Task: estimate the MACE-MPA-0 (machine-learned potential) result for WB4 [Immm, orthorhombic] (biaxial ε∥ = +1.5%, (001) plane).
Answer: atomic volume 8.8 Å^3/atom
When unstrained WB4 (P63/mmc) is measured, the volume is 7.42 Å³/atom (diffraction).

Q: What does optB88-vdW give for AuAgMg2 [Fm-3m, cubic]?
A: The atomic volume is 18.3 Å^3/atom.

Q: What does DFT-PBE give for Cs2BaPbCl6 [P4/mmm, tetragonal]?
A: The atomic volume is 40.9 Å^3/atom.

Task: estimate the DFT (r2SCAN) result for D022 NbPd3 [I4/mmm] (-0.8% biaxial strain in the (100) plane).
Answer: atomic volume 15.2 Å^3/atom
Experiment gives unstrained NbPd3 (I4/mmm) a volume of 14.90 Å³/atom (diffraction).

Q: What does DFT (LDA) give for LiCl [Fm-3m, cubic] (at a pressure of 3 GPa)?
A: The atomic volume is 14.5 Å^3/atom.
When LiCl (Fm-3m) at ambient pressure is measured, the volume is 17.00 Å³/atom (diffraction).

Task: estimate the SCAN result for ZrSiO4 [F-43m, cubic].
Answer: atomic volume 23.2 Å^3/atom
Measurements on ZrSiO4 (I41/amd) find a volume of 10.99 Å³/atom (diffraction).

Q: What does DFT-PBEsol give for ZrTiSe4 [P21/m]?
A: The atomic volume is 21.2 Å^3/atom.
Experimentally, ZrTiSe4 (P2/m) has a volume of 23.13 Å³/atom (diffraction).

Q: What does PBE+D3(BJ) give for MgTiO3 [P4mm, tetragonal]?
A: The atomic volume is 12.5 Å^3/atom.
Experiment gives MgTiO3 (R-3) a volume of 10.25 Å³/atom (diffraction).

Task: estimate the DFT-PBEsol result for WMn [Pm-3m] (remark: not the ground state).
Answer: atomic volume 13.1 Å^3/atom

Task: estimate the SevenNet-l3i5 (machine-learned potential) result for Cd2SSe [R3m].
Answer: atomic volume 28.0 Å^3/atom

Task: estimate the DFT-PBE result for LuScTa2O8 [P2, monoclinic].
Answer: atomic volume 12.4 Å^3/atom

Q: What does DFT-PBEsol give for In2NSb [Cm, monoclinic]?
A: The atomic volume is 23.2 Å^3/atom.

Q: What does DFT-PBEsol give for Ta2TiVC4 [C2/m, monoclinic] (uniaxially strained by +2.4% along [010])?
A: The atomic volume is 10.3 Å^3/atom.

Q: What does PET-OMAD-S (machine-learned potential) give for rock salt ScS?
A: The atomic volume is 17.0 Å^3/atom.
Experimentally, it has a volume of 17.23 Å³/atom (diffraction).

Task: estimate the LAK result for B3 AlSb.
Answer: atomic volume 30.8 Å^3/atom
Experiment gives AlSb (F-43m) a volume of 28.86 Å³/atom (diffraction).

Q: What does SevenNet-0 (machine-learned potential) give for Pb8Cd2S5Te5 [Cm] (+2% uniaxial strain along [100])?
A: The atomic volume is 31.1 Å^3/atom.

Q: What does WC give for Cs2LiInCl6 [Fm-3m, cubic]?
A: The atomic volume is 27.2 Å^3/atom.
In experiments on Cs2LiInCl6 (R-3m), the volume is 28.02 Å³/atom (diffraction).

Task: estimate the MACE-MPA-0 (machine-learned potential) result for Sc4Fe2InAl [Pmmm, orthorhombic] (biaxial ε∥ = -1.2%, (010) plane).
Answer: atomic volume 17.9 Å^3/atom

Task: estimate the PET-MAD-S 1.6 (machine-learned potential) result for PbSiCSn [Cm, monoclinic].
Answer: atomic volume 21.2 Å^3/atom

Task: estimate the DFT-PBE result for Co5Cu [P-6m2] (-1.5% biaxial strain in the (0001) plane).
Answer: atomic volume 10.8 Å^3/atom

Q: What does GFN1-xTB (tight binding) give for Al3P2As [Cm]?
A: The atomic volume is 21.4 Å^3/atom.

Task: estimate the AM05 result for NiAs-type MgS.
Answer: atomic volume 17.5 Å^3/atom
Experiment gives MgS (Fm-3m) a volume of 17.61 Å³/atom (diffraction).

Q: What does PET-OMat-S (machine-learned potential) give for LiMg14Zr [Amm2]?
A: The atomic volume is 22.5 Å^3/atom.

Q: What does rSCAN give for ordered ZnSe0.25S0.75 [P-43m, cubic]?
A: The atomic volume is 20.2 Å^3/atom.